With r2SCAN+rVV10, we obtain for NbCuCs2Se4 in Fddd a ΔE_f of -1.15 eV atom⁻¹.
With PBE, we obtain for LuLiO2 in R-3m a ΔE_f of -2.84 eV atom⁻¹.
Calculations on Pt2Eu3 in R-3 with r²SCAN yield a ΔE_f of -0.95 eV atom⁻¹.
With PBE, we obtain for Hf2MnO6 in P42/mnm a ΔE_f of -2.79 eV atom⁻¹.
With r2SCAN+U, we obtain for BaLaNiRuO6 in R3 a ΔE_f of -2.36 eV atom⁻¹.
Calculations on PdSc2 in I4/mcm with PBE yield a ΔE_f of -0.56 eV atom⁻¹.
With PBE, we obtain for PbPdLi2 in F-43m a ΔE_f of -0.43 eV atom⁻¹.
With r2SCAN+rVV10, we obtain for Sn2PbF6 in P-1 a ΔE_f of -2.47 eV atom⁻¹.
With HSE06, we obtain for NbMg2N3 in C2/c a ΔE_f of -1.07 eV atom⁻¹.
Calculations on PtF2 in Pbca with r²SCAN yield a ΔE_f of -0.88 eV atom⁻¹.
With r2SCAN+rVV10, we obtain for PtLaAs in P63/mmc a ΔE_f of -1.46 eV atom⁻¹.
Calculations on NaNbS2 in P63/mmc with PBE yield a ΔE_f of -1.24 eV atom⁻¹.
With r2SCAN+rVV10, we obtain for Zr3O4TeS in P4/nmm a ΔE_f of -3.00 eV atom⁻¹.
With r²SCAN, we obtain for CaSr2F6 in P3112 a ΔE_f of -4.23 eV atom⁻¹.
Calculations on Fe4CeB4 in P42/n with r²SCAN yield a ΔE_f of -0.31 eV atom⁻¹.
In the lab, LiCl (Fm-3m) shows a formation enthalpy of -408.3 kJ/mol (at 298 K). With r2SCAN0, we obtain for LiCl in P63/mmc a ΔE_f of -2.10 eV atom⁻¹.
Calculations on GaInTe2 in C2/m with r2SCANh yield a ΔE_f of -0.48 eV atom⁻¹.
With PBE, we obtain for Mg2MnTiO6 in R3 a ΔE_f of -2.53 eV atom⁻¹.
With r²SCAN, we obtain for La2NiRuO6 in P21/c a ΔE_f of -2.50 eV atom⁻¹.
Calculations on nickel(III) fluoride in P212121 with r2SCAN+U yield a ΔE_f of -1.80 eV atom⁻¹.
With r2SCAN+U, we obtain for V4Mn2O13 in P-1 a ΔE_f of -2.22 eV atom⁻¹.
With r²SCAN, we obtain for Ni2Bi2Sb in P63/mmc a ΔE_f of -0.09 eV atom⁻¹.
With r²SCAN, we obtain for Al2HgO4 in P212121 a ΔE_f of -2.39 eV atom⁻¹.
With r²SCAN, we obtain for Rb3Ag2AuP2 in C2/m a ΔE_f of -0.47 eV atom⁻¹.
Calculations on Li5Te2Br in P3m1 with HSEsol yield a ΔE_f of -1.27 eV atom⁻¹.
Calculations on LaZn3P3 in R3m with r2SCAN+rVV10 yield a ΔE_f of -0.74 eV atom⁻¹.
Calculations on AuLaAs2 in Fmm2 with r²SCAN yield a ΔE_f of -0.92 eV atom⁻¹.
With r²SCAN, we obtain for FeGdB4 in Cmmm a ΔE_f of -0.54 eV atom⁻¹.
With PBE, we obtain for tantalum monoboride in Cmcm a ΔE_f of -0.82 eV atom⁻¹.
Calculations on Co3NiGeO8 in R3m with r2SCAN+U yield a ΔE_f of -1.23 eV atom⁻¹.
Calculations on CrTiO5H3 in Cm with r2SCAN+rVV10 yield a ΔE_f of -2.05 eV atom⁻¹.
Calculations on BeV2B6 in P6/mmm with r²SCAN yield a ΔE_f of -0.45 eV atom⁻¹.